Calculated properties

We ran r²SCAN on Cu₄₈GaSn₁₅ [Fmm2, no. 42] and found that its modulus of elasticity in shear is 46 GPa and its E is 123 GPa. When TiMo₄ [I4/m, no. 87] is calculated with r²SCAN, the mean specific surface energy of the Wulff polyhedron is 2.96 J/m², the flatness of the Wulff polyhedron is 1, the elongation of the crystal's equilibrium form is 1, the degree of sphericity of the equilibrium crystal habit is 0.96 and the formation energy of a 5 nm nanoparticle is 0.243 eV atom⁻¹. When CsFeCl₄ [Pnma, no. 62] is calculated with r2SCAN+U+rVV10, the atomic volume is 31.5 Å³ per atom. Experiment gives it a volume of 32.85 Å³/atom (diffraction). We ran r2SCAN+U on Li₁₆Mn₇ZrTe₈O₄₈ [R3, no. 146] and found that its maximum local magnetic moment is 2.65 μ_B, its saturation magnetic polarisation Js is 0.32 T and its energy advantage of parallel spin alignment over the best alternative arrangement is 2 meV per magnetic atom. When Fe₇Si₄O₁₆ [P2₁/c, no. 14] is calculated with r²SCAN, the formation energy is -2.10 eV atom⁻¹. We ran r²SCAN on Zr₄V₄Ni₃Ru [Amm2, no. 38] and found that its compression modulus is 157 GPa. We ran r²SCAN on the (211) surface of Nb6PtCu [Pm-3] and found that its WF is 3.95 eV. When the (102) facet of Pb₃Si [P4̄m2, no. 115] is calculated with r2SCAN+rVV10 (remark: perhaps lowered by a distortion), the specific surface energy is 0.39 J/m². When Sc₂O₃ [R3̄c, no. 167] is calculated with an optimally tuned hybrid (PBE-based), the theoretical direct–fundamental bandgap difference (optimally tuned hybrid functional) is 0.16 eV, the tuned short-range exact-exchange mixing parameter is 26.7 % and the Wannier function spread (tuning orbital) is 1.10 Å². When Pd₇SnSb₂ [P2₁/m, no. 11] is calculated with r²SCAN, the formation energy is -0.42 eV atom⁻¹. We ran r²SCAN on LuZrN₂ [R3̄m, no. 166] and found that its formation energy is -2.02 eV atom⁻¹. We ran r²SCAN on HgCd₅O₆ [C2/m, no. 12] and found that its crystal density is 8.97 g/cm3, its E_hull (compound itself excluded from the hull) is 39 meV atom⁻¹, its cohesive energy is 2.99 eV atom⁻¹ and its electronic density of states at the Fermi level N(EF) is 0.05 per eV per atom.